DFT results

Task: estimate the DFT (PBEsol) result for Ni8GeSi7 (space group Pm) (+2% biaxial strain in the (100) plane).
Answer: volume 12.2 Å³/atom

Q: What does DFT-LDA give for Al₃B₅N₈ (space group Pmm2) (at 1 GPa) (remark: doubtful)?
A: The hole mass (harmonic mean over directions) is 1.264 m_e.

Task: estimate the DFT (PBEsol) result for CsKY2Cd2N4 (space group I-42m) (-0.8% biaxial strain in the (001) plane).
Answer: volume 22.8 Å³/atom

Task: estimate the DFT (PBEsol) result for Cd₂V₂O₇ (space group Fd-3m).
Answer: calculated smallest direct gap 1.746 eV

Task: estimate the PET-MAD-S 1.6 (machine-learned potential) result for umangite (Cu₃Se₂) (+2% biaxial strain in the (001) plane).
Answer: energy relative to the unstrained cell 3.599 meV/atom and mean in-plane stress, positive in tension 1.678 GPa

Task: estimate the DFT (PBE) result for Lu4Co3Al16 (space group P4/mmm).
Answer: net moment 0.00 μB/atom

Task: estimate the SevenNet-0+D3(BJ) (machine-learned potential) result for Zn2Cd3Sn3O8 (space group C2).
Answer: energy of formation -1.19 eV/atom

Measurements on unstrained KF (Fm-3m) find a volume of 19.11 Å³/atom (diffraction).
Task: estimate the PET-OMAD-S+D3(BJ) (machine-learned potential) result for rocksalt KF (+2% uniaxial strain along [001]).
Answer: volume 18.1 Å³/atom

Q: What does DFT (PBE) give for ordered In₀.₈Ga₀.₂P₀.₄As₀.₆ (space group Imm2) (+3% biaxial strain in the (100) plane, other dimensions held)?
A: The mean distance to the nearest neighbour is 2.629 Å, the shortest distance from In to its first shell of neighbours is 2.626 Å and the longest distance from In to its first shell of neighbours is 2.723 Å.

Q: What does DFT-LDA give for MoP₂ (space group Cmc2₁)?
A: The volume is 14.3 Å³/atom.

Q: What does r2SCAN meta-GGA give for YIr₅ (space group P6/mmm)?
A: The energy of formation is -0.30 eV/atom.

Q: What does LAK give for In8P3As5 (space group P2)?
A: The hole mass (harmonic mean over directions) is 0.145 m_e.